Crystal  Space group  System  lab value  Theory  Remark  Result
CoRu3Si4  Pm  -  -  DFT-r2SCAN  -  density of states N(E) averaged over approximately EF ± 0.2 eV 0.547 states/eV per atom; spin polarization near the Fermi level -25.38 %; highest spin magnetic moment among all atomic sites 0.917 Bohr magnetons
ordered Sc0.5Al0.5N  P4/mmm  (001) plane strained biaxially by +1%  -  PET-MAD-S 1.6 (machine-learned potential)  -  strain energy 2.750 meV atom⁻¹; mean in-plane stress σ∥ (positive = tensile) 4.305 GPa
VTaO4  Cmmm  (100) plane strained biaxially by -0.5%  -  DFT-PBE  -  lattice parameter along the a axis 6.629 Å; unit cell dimension b 6.708 Å; unit cell dimension c 3.021 Å; density 7.316 g/cm3; average distance from each atom to its closest neighbor 2.001 Å; d_min(V–first shell) 2.004 Å
WMoN2  P3m1  -1.5% biaxial strain in the (10-10) plane  -  DFT-PBE  -  strain energy 7.380 meV atom⁻¹; mean in-plane stress σ∥ (positive = tensile) -6.007 GPa
Li2CuO2  C2/c  uniaxially strained by -0.5% along [100]  -  SevenNet-0 (machine-learned potential)  -  strain energy 0.069 meV atom⁻¹; uniaxial stress (tension positive) -0.429 GPa
MoFe2Al  Fm-3m  keeping the CrFe2Al lattice  -  SevenNet-l3i5 (machine-learned potential)  -  Voigt–Reuss–Hill shear modulus 64.70 GPa; VRH Young's modulus 180.7 GPa; elastic constant C11 349.5 GPa; elastic constant C12 261.2 GPa; elastic constant C44 83.63 GPa; Poisson's ratio (Hill) 0.396
TiCo2Al  P4/mmm  -  -  DFT (LDA)  -  volume 11.6 A^3/atom
TaNbV3Mn  R3m  (0001) plane strained biaxially by +1%  -  DFT-PBE  -  volume 14.8 A^3/atom
tetrataenite (FeNi)  -  (001) plane strained biaxially by -1%  -  rSCAN  -  calculated band gap 0.00 eV
YRu2P2  I4/mmm  uniaxially strained by -2% along [001]  -  DFT-PBEsol  -  density of states N(E) averaged over approximately EF ± 0.2 eV 0.363 states/eV per atom; strain energy 4.773 meV atom⁻¹; uniaxial stress (tension positive) -5.154 GPa
orthorhombic KNbO3  -  -  -  PBE0  -  calculated band gap 4.03 eV
HfSnS4  Cmmm  uniaxially strained by +0.75% along [100]  -  optB88-vdW  -  density of states N(E) averaged over approximately EF ± 0.2 eV 0.072 states/eV per atom
Hf3ZrNb2N6  P3m1  biaxially strained by -3% in the (0001) plane, cell otherwise fixed  -  DFT-PBE  -  density of states N(E) averaged over approximately EF ± 0.4 eV 0.312 states/eV per atom; strain energy 44.30 meV atom⁻¹; mean in-plane stress σ∥ (positive = tensile) -21.28 GPa
CsCl-type CoSi  -  -  CoSi (P213): highest zone-centre phonon 420 cm⁻¹ (single crystal, infrared reflectivity)  DFT-PBEsol  without LO-TO splitting  highest-frequency Γ mode without LO–TO splitting 280 cm^-1
BaScIr6Si4  P6/mmm  -  -  DFT-r2SCAN  doubtful  density of states N(E) averaged over approximately EF ± 0.4 eV 0.314 states/eV per atom
W2TaReS8  P-6m2  uniaxially strained by +2% along [11-20]  -  optB88-vdW  -  density of states N(E) averaged over approximately EF ± 0.4 eV 0.366 states/eV per atom; highest spin magnetic moment among all atomic sites 0.001 Bohr magnetons
CaGa4O7  C2/c  (001) plane strained biaxially by -1%  -  PBE+D3  doubtful  hole effective mass mh* harmonically averaged over directions 1.782 m_0
TaRuO4  P21/c  +3.6% uniaxial strain along [001]  -  DFT (LDA)  doubtful  density of states N(E) averaged over approximately EF ± 0.4 eV 0.575 states/eV per atom
SrAs2O6  P-31m  -  -  HSE06@PBE  -  calculated smallest direct gap 5.564 eV
ordered CoGe0.25Si0.75  R3  -  -  DFT-PBEsol  -  min. optical phonon freq. at Γ (imag. as negative) 183.5 cm^-1
BiAsO4  I-4  -  BiAsO4 (rooseveltite, monazite type, P21/c): density 6.86 g/cm³  DFT-PBEsol  -  lattice parameter along the a axis 5.851 Å; unit cell dimension c 8.270 Å; density 4.082 g/cm3; average distance from each atom to its closest neighbor 1.800 Å; d_min(As–first shell) 1.717 Å; first-shell As bond distance (max.) 1.717 Å
NbVCSi  P4/mmm  -  -  DFT-PBEsol  -  density of states N(E) averaged over approximately EF ± 0.2 eV 0.664 states/eV per atom; average Fermi velocity 4.327 10⁵ m/s
MgPb2S2Se  Imm2  -  -  DFT-PBEsol  -  conduction-band effective mass 0.22 m_0
Ag3Cu9Sn4  Pm  +4.5% uniaxial strain along [001], other dimensions held  -  DFT-PBE  -  uniaxial stress (tension positive) 4.327 GPa